CSi7 (P3m1), at 6 GPa by PET-OMat-S (machine-learned potential) -> volume 17 Å³ per atom
wurtzite CdTe (P63mc) by GW (G0W0@PBE) -> theoretical band gap 1.4 eV [measured: CdTe (P63mc): band gap 1.47 eV (film, UV-Vis absorption)]
O3Sn2Zn, 2D form, +2% biaxial strain in its plane by PBE -> electron affinity 2.9 eV
CdPbTeSe (P-6m2) by rev-vdW-DF2 -> volume 39 Å³ per atom
ordered Ta1.5Nb0.5O5 (Pm), +3.6% biaxial strain in the (001) plane by PBE (remark: doubtful) -> hole mass (harmonic mean over directions) 4.629 m_e
BaCaNb2O6 (Amm2) by AM05 (remark: doubtful: it includes the strain energy of another functional's geometry) -> energy of formation -2.9 eV per atom
Al4As3Ga2Sb3 (Cm), +4.5% shear strain between [100] and [010] by LDA -> energy relative to the unstrained cell 7.346 meV/atom, shear stress 2.082 GPa
CdS4Y2 thiospinel, at 1 GPa by r2SCAN+D3(BJ)-ATM -> mean electron mass 0.26 electron masses